First-principles data

In3Ga4P6As in R3m; r2SCAN; cell volume per atom 22.9 Å3/atom
ZrPdNiSn in F-43m; r2SCAN+rVV10; cell volume per atom 16.6 Å3/atom
CsNa2BiBr6 in R3; PET-MAD-S 1.6 (machine-learned potential); cell volume per atom 35.3 Å3/atom
Ti3PtSe8 in P-3m1; HSE06+D3(BJ); cell volume per atom 20.4 Å3/atom
InGa2BN4 in R3m; r2SCAN; cell volume per atom 11.0 Å3/atom
K2CaCdBiSb in I212121; HSE06; cell volume per atom 35.9 Å3/atom
TlCu2InCl6 in R-3; vdW-DF-cx; cell volume per atom 27.3 Å3/atom
PbHfO3 in R3m; PBEsol; cell volume per atom 14.2 Å3/atom; vs experimental value: PbHfO3 (Pbam): volume = 14.10 Å³/atom (100 K, diffraction)